Simulation summary

Compound, Space group, Case, experiment, Theory, Bulk resistivity at room temperature [μΩ cm]
ScTiN2, P4/mmm, 1/1 superlattice, -, r²SCAN, 19.6
W2Ta, I4/mmm, -, -, r²SCAN, 4.3
fcc calcium, -, -, "resistivity = 3.43 μΩ cm (fcc, 273 K)", r²SCAN, 5.9
TiW2N3, P-6m2, -, -, r²SCAN, 41.6
Pt, Fm-3m, -, resistivity = 10.6 μΩ cm (bulk), r²SCAN, 10.5
B20 PtAl, -, -, "resistivity = 51 μΩ cm (cubic chiral B20 (FeSi type), single crystal, 300 K, electrical transport)", GGA-PBEsol, 24.8
TaVC2, R3m, -, -, GGA-PBEsol, 31.2
WC-type molybdenum monocarbide, -, -, MoC (hexagonal): resistivity = 50 μΩ cm, GGA-PBEsol, 7.7